Simulation summary

MgMnCo2Ag2 (P21/m), -2.25% uniaxial strain along [001] by PBEsol => density of electronic states g(E) within roughly 0.4 eV on either side of the Fermi level 0.947 states/eV per atom, degree of spin polarisation around E$_{F}$ -20.14 %, maximum atom-resolved spin moment 2.758 μB, strain energy E$_{s}$ 1.247 meV atom⁻¹, uniaxial normal stress (compression negative) -1.286 GPa
Fe9Pt2Pd (P4/mmm) by revTPSS => density of electronic states g(E) within roughly 0.4 eV on either side of the Fermi level 1.022 states/eV per atom, degree of spin polarisation around E$_{F}$ -64.14 %, maximum atom-resolved spin moment 2.738 μB
CoSi (Pnma) by PBE => density of electronic states g(E) within roughly 0.4 eV on either side of the Fermi level 0.501 states/eV per atom, degree of spin polarisation around E$_{F}$ -12.83 %, maximum atom-resolved spin moment 0.291 μB
AuPd$_{9}$In$_{2}$ (Cmmm), at 6 GPa by r2SCAN (remark: doubtful) => density of electronic states g(E) within roughly 0.4 eV on either side of the Fermi level 0.701 states/eV per atom
TaRuN$_{2}$ (P$\bar{6}$), at 6 GPa by PBE => density of electronic states g(E) within roughly 0.4 eV on either side of the Fermi level 0.633 states/eV per atom
LuLaRu$_{6}$Si$_{4}$ (P6/mmm), at 1.5 GPa by PW91 => density of electronic states g(E) within roughly 0.4 eV on either side of the Fermi level 0.805 states/eV per atom
V$_{3}$WO$_{8}$ (Cmmm) by r2SCAN => density of electronic states g(E) within roughly 0.4 eV on either side of the Fermi level 0.344 states/eV per atom, degree of spin polarisation around E$_{F}$ 98.54 %, maximum atom-resolved spin moment 1.689 μB
CuMnSb (I$\bar{4}$m2), +2% biaxial strain in the (001) plane, other dimensions held by PBEsol => density of electronic states g(E) within roughly 0.4 eV on either side of the Fermi level 0.323 states/eV per atom, maximum atom-resolved spin moment 4.255 μB; vs measured: unstrained CuMnSb (cubic half-Heusler, F-43m): ordered moment = 3.9 μB (for Mn)
HfW3S4O4 (Cmmm) by r2SCAN+rVV10 => density of electronic states g(E) within roughly 0.4 eV on either side of the Fermi level 0.362 states/eV per atom
LaYV$_{2}$O$_{6}$ (Pmn2$_{1}$), +3% shear strain between [001] and [100] by PBEsol => density of electronic states g(E) within roughly 0.4 eV on either side of the Fermi level 0.482 states/eV per atom, degree of spin polarisation around E$_{F}$ 94.05 %, maximum atom-resolved spin moment 1.748 μB, strain energy E$_{s}$ 2.359 meV atom⁻¹, shearing stress (τ) 2.207 GPa
HfZrC2 (R-3m) by PBE => density of electronic states g(E) within roughly 0.4 eV on either side of the Fermi level 0.153 states/eV per atom
VTaGe$_{4}$ (Pmc2$_{1}$), +2% uniaxial strain along [001], other dimensions held by r2SCAN => density of electronic states g(E) within roughly 0.4 eV on either side of the Fermi level 0.541 states/eV per atom, strain energy E$_{s}$ 4.572 meV atom⁻¹, uniaxial normal stress (compression negative) 4.842 GPa
cubic CuRh$_{2}$O$_{4}$, -0.5% biaxial strain in the (001) plane by revPBE (remark: doubtful) => density of electronic states g(E) within roughly 0.4 eV on either side of the Fermi level 0.668 states/eV per atom
HfWV$_{2}$O$_{8}$ (Cmmm), spins alternating (001) planes by LDA (remark: doubtful) => density of electronic states g(E) within roughly 0.4 eV on either side of the Fermi level 0.682 states/eV per atom
HgGaAl$_{4}$Se$_{8}$ (F$\bar{4}$3m) by PBE => density of electronic states g(E) within roughly 0.4 eV on either side of the Fermi level 0.140 states/eV per atom
Na3AsTe4 (I-42m), at 3 GPa by LDA => density of electronic states g(E) within roughly 0.4 eV on either side of the Fermi level 0.351 states/eV per atom
TaHfN$_{2}$ (P3m1) by PBEsol => density of electronic states g(E) within roughly 0.4 eV on either side of the Fermi level 0.585 states/eV per atom
Co$_{5}$Pd (Amm2), +3% biaxial strain in the (001) plane by AM05 => density of electronic states g(E) within roughly 0.4 eV on either side of the Fermi level 1.047 states/eV per atom, degree of spin polarisation around E$_{F}$ -64.85 %, maximum atom-resolved spin moment 1.742 μB
WZrC$_{2}$ (P3m1) by PBEsol => density of electronic states g(E) within roughly 0.4 eV on either side of the Fermi level 0.358 states/eV per atom
MnPtSb (P$\bar{4}$3m) by LDA (remark: doubtful) => density of electronic states g(E) within roughly 0.4 eV on either side of the Fermi level 0.609 states/eV per atom
NaMnVF$_{6}$ (P4$_{2}$nm) by r2SCAN (remark: doubtful: the run may have ended in a false, metastable or unconverged electronic or spin state) => density of electronic states g(E) within roughly 0.4 eV on either side of the Fermi level 0.360 states/eV per atom, degree of spin polarisation around E$_{F}$ 100 %
ordered TiSi$_{0.5}$Ge$_{0.5}$ (P2$_{1}$/m), +1% biaxial strain in the (001) plane, other dimensions held by PBEsol => density of electronic states g(E) within roughly 0.4 eV on either side of the Fermi level 0.465 states/eV per atom, strain energy E$_{s}$ 3.319 meV atom⁻¹, mean in-plane stress (negative in compression) 3.394 GPa
CaCd$_{2}$ (P6$_{3}$/mmc) by PBEsol => density of electronic states g(E) within roughly 0.4 eV on either side of the Fermi level 0.487 states/eV per atom, arithmetic mean of the Voigt and Reuss shear moduli 29.51 GPa, Young's modulus (Voigt–Reuss–Hill average) 73.57 GPa, elastic stiffness coefficient c$_{11}$ 85.84 GPa, elastic stiffness coefficient c$_{12}$ 28.20 GPa, elastic stiffness coefficient c$_{13}$ 25.94 GPa
Pb3HfNb2O9 (Cmmm), -0.5% biaxial strain in the (001) plane by r2SCAN => density of electronic states g(E) within roughly 0.4 eV on either side of the Fermi level 0.305 states/eV per atom, strain energy E$_{s}$ 0.888 meV atom⁻¹, mean in-plane stress (negative in compression) -1.951 GPa
NbVWS$_{8}$ (Cm), at 1 GPa by r2SCAN+D3(BJ) => density of electronic states g(E) within roughly 0.4 eV on either side of the Fermi level 0.249 states/eV per atom
LaRu$_{3}$GeSi (P$\bar{6}$c2) by LDA => density of electronic states g(E) within roughly 0.4 eV on either side of the Fermi level 0.805 states/eV per atom
rhombohedral Sb (R$\bar{3}$m) by PBE (remark: doubtful) => density of electronic states g(E) within roughly 0.4 eV on either side of the Fermi level 0.174 states/eV per atom
RuO2 (Pa-3) by r2SCAN => density of electronic states g(E) within roughly 0.4 eV on either side of the Fermi level 0.451 states/eV per atom
SnSi$_{2}$CGe$_{2}$ (P3m1), -1% uniaxial strain along [0001] by PBEsol (remark: doubtful) => density of electronic states g(E) within roughly 0.4 eV on either side of the Fermi level 0.139 states/eV per atom
Sr$_{2}$Pd$_{5}$Cd$_{5}$ (P$\bar{6}$m2) by rSCAN => density of electronic states g(E) within roughly 0.4 eV on either side of the Fermi level 0.387 states/eV per atom
Nb4S3Te5 (Pm) by r2SCAN => density of electronic states g(E) within roughly 0.4 eV on either side of the Fermi level 0.533 states/eV per atom
Al$_{6}$N$_{5}$P (P3m1), -1% biaxial strain in the (0001) plane by PBE => density of electronic states g(E) within roughly 0.4 eV on either side of the Fermi level 0.093 states/eV per atom